crystal & space group & case & functional & remark & result & measured \\
\hline
I2Mg2Se & - & Te_{Se} in a sheet, 1 in 9 & DFT (r2SCAN) & - & IP 6.46 eV & - \\
AsFeMn & P-62m & - & DFT (r2SCAN) & - & average DOS within approximately ±0.2 eV of the Fermi level 0.367 states/eV per atom; spin polarization near E_F 39.60 %; maximum site-projected spin moment 3.505 μB & AsFeMn (Cu2Sb type, P4/nmm): ordered moment 3.6 μB (for Mn, M(II) site, mainly Mn) \\
Sr2ScRuO6 & C2/m & neutral Sr vacancy, 30-atom cell & DFT (r2SCAN) & not the ground state & mean radial displacement of the defect's first coordination shell (positive outward) 0.077 angstrom; largest atomic shift in the host crystal 0.192 angstrom & - \\
CCuNS & Cmc2_1 & - & DFT (LDA) & - & theoretical E_g 2.15 eV & CCuNS (beta, hexagonal (rhombohedral), R3m): band gap 3.6 eV (powder, UV-visible absorption) \\
CrHf2Si2 & P4/mbm & (1 0 0) surface plane, 6.4 Å film & hybrid DFT (HSE06) & - & theoretical E_g 0.00 eV & - \\
PtOF2 & - & Cl substituting for F (2-fold site) in a sheet, 1 in 16 & DFT (r2SCAN) & doubtful: the cell isn't fully relaxed & IP 8.68 eV & - \\
As3Ir4S4Sb & R3 & - & DFT (r2SCAN) & - & formation energy per atom -0.66 eV atom⁻¹ & - \\
CuGeO3 & P21/c & (010) surface, 10.1 Å film & DFT-PBEsol & - & IP 6.46 eV & - \\
MoRh4 & I4/m & (1 1 0) surface plane, 8.5 Å film & optB86b-vdW & - & average DOS within approximately ±0.2 eV of the Fermi level 1.287 states/eV per atom & - \\
CaPb4Te5 & I4/m & - & DFT (r2SCAN) & - & formation energy per atom -0.79 eV atom⁻¹ & - \\
TaCrB4 & P6/mmm & (11-20) surface, 9.2 Å film & DFT-PBEsol & - & mean nearest-neighbour distance 1.930 angstrom; slab thickness d between the centres of the outermost atoms 7.628 angstrom; separation of the closest pair of atoms 1.736 angstrom & - \\
Hg2MgSTe2 & P1 & - & DFT (r2SCAN) & - & modulus of rigidity (Hill average) 14.33 GPa; Young's modulus (Voigt–Reuss–Hill average) 38.72 GPa; isotropic Poisson ratio (VRH) 0.351; polycrystalline longitudinal sound velocity 3.147 km/s; transverse wave speed c_T in a polycrystalline solid 1.508 km/s; Debye temperature from elastic constants 160.2 K & - \\